1. LuO3Y (space group R32): DFT (PBEsol) lowest optical phonon frequency at Γ (imaginary shown as negative) 131.4 cm^-1, average ε∞ 4.285, direction-averaged lattice contribution to the thermal conductivity at room temperature 9.829 W m-1 K-1, lattice thermal conductivity perpendicular to the c axis at room temperature 10.08 W m-1 K-1, phonon thermal conductivity along the c-axis at room temperature 9.331 W m-1 K-1, average κL at room temperature (isotopically pure) 9.831 W m-1 K-1
2. CdBeSSe (space group P3m1): optB86b-vdW hole effective mass (harmonic mean over directions) 0.480 m_e
3. rhombohedral perovskite KNbO3: r2SCAN+D3(BJ)-ATM low-frequency dielectric constant 37.5 [experimental value: KNbO3 (Amm2): static permittivity = 1000 (component relevant to r42)]
4. Ge2SSe2Te (space group P3m1): r2SCAN+rVV10 (remark: without LO-TO splitting) maximum zone-center phonon frequency (no LO-TO splitting) 329 cm^-1
5. AlAs2Ga5N4 (space group P3m1), lattice fixed to that of Ga5AlN4P2: DFT (PBEsol) (remark: without LO-TO splitting) maximum zone-center phonon frequency (no LO-TO splitting) 642 cm^-1
6. MoNi2Ti3 (space group P4/mmm): DFT (PBEsol) average DOS within approximately ±0.4 eV of the Fermi level 1.074 states/eV per atom, maximum zone-centre phonon frequency ω_max of the modelled cell 299.9 cm^-1
7. Se2TeZn3 (space group Imm2): DFT (PBEsol) lowest optical phonon frequency at Γ (imaginary shown as negative) 57.53 cm^-1
8. S3Sb4SeTe2 (space group R3m), sheared by +5.4% between the [11-20] and [1-100] axes: r2SCAN+D3(BJ) mean distance to the closest neighbouring atom 2.758 Å, shortest center-to-vertex distance in the Sb coordination polyhedron 2.581 Å, maximum first-shell Sb–neighbour separation r_max 3.158 Å
9. Cu5Sc (space group F-43m): DFT-LDA E_form -0.18 eV atom⁻¹
10. IrV (space group Pm-3m): TM cell volume per atom 13.9 Å3/atom [experimental value: IrV (P4/mmm): volume = 13.79 Å³/atom (diffraction)]
11. BaNi2Si (space group Pmmn): SOGGA (remark: without LO-TO splitting) maximum zone-center phonon frequency (no LO-TO splitting) 402 cm^-1
12. TiIr2In (space group P4/mmm): vdW-DF2 average DOS within approximately ±0.2 eV of the Fermi level 0.682 states/eV per atom, average Fermi velocity 3.214 10⁵ m/s